Formula  Space group  System  Method  Remark  Result  experiment
cubic BaTiO3  Pm-3m  -  optB88-vdW  -  ν$_H$ 0.231; polycrystalline longitudinal sound velocity 7.303 km s⁻¹; speed of sound (shear waves, polycrystal) 4.322 km s⁻¹; Debye characteristic temperature from elastic data 606.3 K  BaTiO3 (P4mm): Poisson's ratio = 0.31 (polycrystal), longitudinal speed of sound = 5.47 km/s (ceramic, poled, along poling axis), transverse speed of sound = 3.16 km/s (ceramic, poled, 90° cut to poling axis)
Re1 S4 Se4 Sn3  #156  at 4 gigapascals  PBE+D3(BJ)  -  lattice parameter a 3.518 Å; c 22.80 Å; crystallographic density D$_x$ 6.704 g/cm^3; average nearest-neighbor distance ⟨d$_{NN}$⟩ 2.597 Å; average distance from the Sn site to its 6 nearest neighbors 2.646 Å  -
barium scandium tantalum oxide Ba$_2$ScTaO$_6$  No. 123  uniaxial [100] strain of +0.5%  DFT (PBEsol)  -  lowest ω$_{opt}$(Γ) (< 0 if imaginary) -86.24 cm^-1  -
Hf$_2$Mo$_2$CN$_3$  No. 187  uniaxial [11$\bar{2}$0] strain of +3%  DFT (PBEsol)  -  cell volume per atom 11.0 A^3/atom  -
TaNb7C8  P2/m  -1% biaxial strain in the (001) plane  DFT (PBEsol)  -  longest Nb–X distance (X = first-shell neighbor) 2.222 Å; strain perpendicular to the (001) plane 0.721 %  -
lithium silver gold chloride Li$_3$AgAuCl$_5$  No. 44  -  SevenNet-0 (machine-learned potential)  doubtful: it includes the strain energy of another functional's geometry  heat of formation -1.19 eV/atom  -
hafnium oxide HfO$_2$  No. 137  -0.5% (001) biaxial strain  DFT (PBEsol)  -  CBM effective mass 0.84 m_e  -
Mn-Fe-Ni compound MnFe$_2$Ni$_5$  No. 21  +1% (001) biaxial strain  DFT (PBEsol)  -  lattice parameter a 4.972 Å; b lattice parameter 7.195 Å; c 4.925 Å; crystallographic density D$_x$ 8.674 g/cm^3; average nearest-neighbor distance ⟨d$_{NN}$⟩ 2.444 Å; shortest Mn–neighbor distance in the first coordination shell 2.462 Å  -
SnSiO$_4$  No. 65  +1.2% (010) biaxial strain  RPBE  -  lowest ω$_{opt}$(Γ) (< 0 if imaginary) 142.1 cm^-1  -
yttrium lutetium chloride YLuCl$_6$  -  two-dimensional structure, strained +3% along both in-plane axes  PET-OMat-S (machine-learned potential)  without LO-TO splitting  highest phonon wavenumber at q = 0 (without LO–TO splitting) 267 cm^-1  -
Sn$_3$Si$_2$GeO$_{12}$  No. 3  under 2.5 GPa  DFT (PBE)  -  lattice parameter a 5.848 Å; b lattice parameter 5.149 Å; c 8.372 Å; crystallographic density D$_x$ 4.491 g/cm^3; average nearest-neighbor distance ⟨d$_{NN}$⟩ 1.749 Å; shortest Ge–neighbor distance in the first coordination shell 1.763 Å  -
MgZnO2  P3m1  +0.75% uniaxial strain along [0001]  DFT (PBEsol)  -  CBM effective mass 0.26 m_e  -
hafnium titanium molybdenum silicide HfTi$_2$MoSi$_8$  No. 6  -  PET-OMAD-S (machine-learned potential)  without LO-TO splitting  highest phonon wavenumber at q = 0 (without LO–TO splitting) 444 cm^-1  -
indium gallium arsenide InGa$_4$As$_5$  No. 82  -  r2SCAN meta-GGA  -  elastic stiffness coefficient c$_{13}$ 49.34 GPa; elastic stiffness coefficient c$_{33}$ 109.2 GPa; elastic stiffness coefficient c$_{44}$ 54.86 GPa; ν$_H$ 0.243; empirical-model Hv 6.512 GPa; polycrystalline longitudinal sound velocity 4.868 km s⁻¹  -
zirconium titanium sulfide ZrTiS$_4$  No. 164  +2% (0001) biaxial strain  DFT-LDA  -  calculated bandgap 0.00 eV  -
copper gallium tungsten oxide CuGaW$_2$O$_8$  No. 3  -1.5% (001) biaxial strain  DFT (PBE)  -  lattice parameter a 4.598 Å; b lattice parameter 5.642 Å; c 5.053 Å; crystallographic density D$_x$ 7.966 g/cm^3; average nearest-neighbor distance ⟨d$_{NN}$⟩ 1.899 Å; shortest O–neighbor distance in the first coordination shell 1.824 Å  -
Sn2CGe  P-4m2  -  DFT-LDA  -  elastic stiffness coefficient c$_{33}$ 139.5 GPa; elastic stiffness coefficient c$_{44}$ 63.30 GPa; ν$_H$ 0.255; empirical-model Hv 7.553 GPa; polycrystalline longitudinal sound velocity 4.844 km s⁻¹; speed of sound (shear waves, polycrystal) 2.779 km s⁻¹  -
potassium lanthanum hafnium oxide KLaHf$_2$O$_6$  No. 25  -  SevenNet-0 (machine-learned potential)  without LO-TO splitting  highest phonon wavenumber at q = 0 (without LO–TO splitting) 748 cm^-1  -
LuGdIn2  Fm-3m  -  DFT (PBE)  -  highest spin magnetic moment among all atomic sites 7.034 μ_B; ν$_H$ 0.331  -
Fe$_2$Se$_3$O$_9$  No. 176  uniaxial [0001] strain of +3%  DFT (PBEsol)  not the ground state  magnetic moment per atom 0.71 μB/atom  -
Li3As  P63/mmc  -  DFT (PBE)  without LO-TO splitting  highest phonon wavenumber at q = 0 (without LO–TO splitting) 456 cm^-1  -
Ag$_3$Bi$_2$SbSe$_6$  No. 164  -  SevenNet-l3i5 (machine-learned potential)  -  VRH shear modulus G 15.25 GPa; Hill Young's modulus E$_H$ 41.95 GPa; elastic stiffness coefficient c$_{11}$ 82.88 GPa; elastic stiffness coefficient c$_{12}$ 48.37 GPa; elastic stiffness coefficient c$_{13}$ 45.53 GPa; elastic stiffness coefficient c$_{33}$ 64.34 GPa  -
InAlB$_2$N$_4$  No. 160  -  vdW-DF-C09  doubtful: it includes the strain energy of another functional's geometry  heat of formation -0.70 eV/atom  -
CsO$_3$Cl  No. 160  -1.5% (11$\bar{2}$0) biaxial strain  PBE+D3(BJ)  -  strain-induced change in total energy 0.920 meV/atom; mean in-plane stress σ$_∥$ (positive = tensile) -0.494 GPa  -
NaGaI4  -  sheet  DFT (PBEsol)  -  average nearest-neighbor distance ⟨d$_{NN}$⟩ 2.823 Å; thickness t measured between outermost atomic centres 3.282 Å; lattice parameter a 4.131 Å; b lattice parameter 7.659 Å; average distance from the Ga site to its 6 nearest neighbors 2.813 Å  -
Ti$_2$InN MAX phase  -  ε = +3% along [0001], all other strain components zero  DFT (PBEsol)  -  average DOS within approximately ±0.2 eV of the Fermi level 0.520 states/eV per atom  -
hafnium vanadium telluride HfVTe$_4$  -  two-dimensional structure  DFT (PBE)  -  magnetic moment per atom 0.24 μB/atom  -
HfZr$_3$CN$_3$  No. 160  uniaxial [1$\bar{1}$00] strain of +1%  DFT (PBEsol)  -  average DOS within approximately ±0.2 eV of the Fermi level 0.305 states/eV per atom; strain-induced change in total energy 1.358 meV/atom; σ$_{uniaxial}$ (tensile > 0) 3.735 GPa  -
Tl$_2$NiAsO$_4$  No. 4  -  PBE+U  -  cell volume per atom 18.8 A^3/atom  -
FeGa2Se4  I-42m  -  DFT (PBE)  -  crystallographic density D$_x$ 4.863 g/cm^3; average nearest-neighbor distance ⟨d$_{NN}$⟩ 2.445 Å; lattice parameter a 5.524 Å; c 11.44 Å; average distance from the Fe site to its 4 nearest neighbors 2.435 Å  -
zinc blende SiGe  No. 216  -  DFT (PBE)  -  incompressibility 74 GPa  -
paraelectric LiNbO$_3$  -  under 8 GPa  SevenNet-0+D3(BJ) (machine-learned potential)  -  cell volume per atom 10.3 A^3/atom  LiNbO3 (R-3c) at ambient pressure: volume = 10.29 Å³/atom (diffraction)